First-principles data

| Compound | Symmetry | Case | Functional | Remark | Highest phonon wavenumber at q = 0 (without LO–TO splitting) [1/cm] | expt. |
|---|---|---|---|---|---|---|
| ordered AlAs₀.₂Sb₀.₈ | R3m, no. 160 | +2% uniaxial strain parallel to [11̄00] | PET-OMat-S (machine-learned potential) | without LO-TO splitting | 346 | - |
| InAsO4 | I41/a | - | MACE-MPA-0 (machine-learned potential) | without LO-TO splitting | 750 | - |
| Ba2CdWO6 | I4/m | - | PET-OMAD-S (machine-learned potential) | without LO-TO splitting | 809 | Ba2CdWO6 (Fm-3m): highest zone-centre phonon = 845 cm⁻¹ (powder, Raman) |
| CdScS₂ | R3̄m, no. 166 | - | DFT (PBEsol) | without LO-TO splitting | 310 | - |
| Sr₂CuAl | R3m, no. 160 | fixed Sr₂PtAl cell | DFT (PBEsol) | without LO-TO splitting | 266 | - |
| PtPdCu2 | Fm-3m | - | DFT (PBEsol) | without LO-TO splitting | 222 | - |
| La2InGa3Al4 | Amm2 | -0.8% uniaxial strain along [001] | SevenNet-l3i5 (machine-learned potential) | without LO-TO splitting | 273 | - |
| CuInSiTe3Se | P1 | - | PET-OMAD-S (machine-learned potential) | without LO-TO splitting | 363 | - |
| YScAl6 | P-6m2 | - | DFT (PBEsol) | without LO-TO splitting | 329 | - |
| Mg₂CoZn₂Hg | C2/m, no. 12 | fixed Mg₂CoZn₂Cu cell | r2SCAN meta-GGA | without LO-TO splitting | 362 | - |
| HfTaF6 | Fm-3m | - | DFT-LDA | doubtful: a missing or small moment may come from starting with too little spin, or none; without LO-TO splitting | 595 | - |
| TeSe₂ | C2, no. 5 | -2% uniaxial strain parallel to [010] | rVV10 | doubtful: it relaxed to a cell whose proportions differ from the given one's by over 8%; without LO-TO splitting | 164 | - |
| AuInGe | F-43m | - | DFT (PBEsol) | without LO-TO splitting | 140 | - |
| ordered AlP₀.₅As₀.₅ | R3̄m, no. 166 | - | DFT (PBEsol) | without LO-TO splitting | 348 | - |
| Ba₂LaNbO₆ | I4/m, no. 87 | +1.6% uniaxial deformation along [100], cell otherwise fixed | DFT (PBEsol) | without LO-TO splitting | 748 | - |
| Ti₂Pt₂GeSi | R3m, no. 160 | ε_biax = -3% in the (0001) plane | DFT (PBEsol) | without LO-TO splitting | 332 | - |
| weberite-type La3TaO7 | Cmcm | - | DFT (PBEsol) | without LO-TO splitting | 841 | - |
| TiIrGe | P6̄m2, no. 187 | -1.5% uniaxial strain parallel to [0001] | r2SCAN meta-GGA | without LO-TO splitting | 260 | - |
| Ga2AlBP4 | P3m1 | +1.5% biaxial strain in the (10-10) plane | GFN1-xTB (tight binding) | without LO-TO splitting | 629 | - |
| WVCSi | Pmm2, no. 25 | - | PET-MAD-S 1.6 (machine-learned potential) | without LO-TO splitting | 682 | - |
| CsCo₂P₂ | I4/mmm, no. 139 | -0.8% uniaxial strain parallel to [001] | DFT (PBEsol) | without LO-TO splitting | 400 | - |
| ZrS₂ | P6₃mc, no. 186 | +1% uniaxial strain parallel to [112̄0] | rVV10 | without LO-TO splitting | 329 | unstrained ZrS2 (P-3m1): highest zone-centre phonon = 335 cm⁻¹ (Raman at room temperature) |
| Eu₄SSe₂Te | Cmmm, no. 65 | - | SevenNet-l3i5 (machine-learned potential) | without LO-TO splitting | 180 | - |
| ordered InSe₀.₅S₀.₅ | P2/m, no. 10 | - | DFT (PBEsol) | doubtful: it relaxed to a cell whose proportions differ from the given one's by over 8%; without LO-TO splitting | 300 | - |